Computed values

[rMS-RPBEl] AlIn4NSb4 [R3m] (remark: doubtful: it includes the strain energy of another functional's geometry): ΔHf = 0.22 eV per atom
[PET-OMAD-S (machine-learned potential)] BGa4N2P3 [R3m]: ΔHf = 0.06 eV per atom
[DFT-PBEsol] AgHg2La8 [C2/m]: ΔHf = -0.23 eV per atom
[DFT (LDA)] Ag5NiSn2 [R3m] (remark: doubtful: it includes the strain energy of another functional's geometry): ΔHf = 0.04 eV per atom
[DFT-HSE06] H8PbSr2 [C2/m] (remark: doubtful: it includes the strain energy of another functional's geometry): ΔHf = 0.01 eV per atom
[rSCAN] AlB2-type molybdenum diboride (remark: doubtful: it includes the strain energy of another functional's geometry): ΔHf = -0.30 eV per atom [measured: formation enthalpy = -96.2 kJ/mol, or -0.332 eV/atom (hexagonal, 298 K)]
[OFR2] Co5Cu4Ge2Sb [P3m1] (remark: doubtful: it includes the strain energy of another functional's geometry): ΔHf = 0.11 eV per atom
[PET-OMat-S (machine-learned potential)] silver indium ditelluride [I-42d]: ΔHf = -0.30 eV per atom [measured: formation enthalpy = -115 kJ/mol (at 298 K, by electromotive force measurements)]
[DFT-PBEsol] Al3PtTi2 [R-3m]: ΔHf = -0.66 eV per atom
[r2SCAN+rVV10] Zr2PdSi2 [P4/mbm] (remark: doubtful: it includes the strain energy of another functional's geometry): ΔHf = -0.98 eV per atom
[DFT-PBEsol] BaMg5Ni2 [Immm]: ΔHf = -0.06 eV per atom
[rMS-RPBEl] Au2Bi2In [P21/m] (remark: doubtful: it includes the strain energy of another functional's geometry): ΔHf = -0.07 eV per atom
[optPBE-vdW] Cs2HgSe2 [C2/m]: ΔHf = -0.91 eV per atom
[rMS-RPBEl] Au2Cu [Cmmm] (remark: doubtful: it includes the strain energy of another functional's geometry): ΔHf = -0.05 eV per atom
[MS0] AgSbSn2 [Imma] (remark: doubtful: it includes the strain energy of another functional's geometry): ΔHf = 0.07 eV per atom
[DFT-PBEsol] BiCdTl3 [P21/m]: ΔHf = 0.02 eV per atom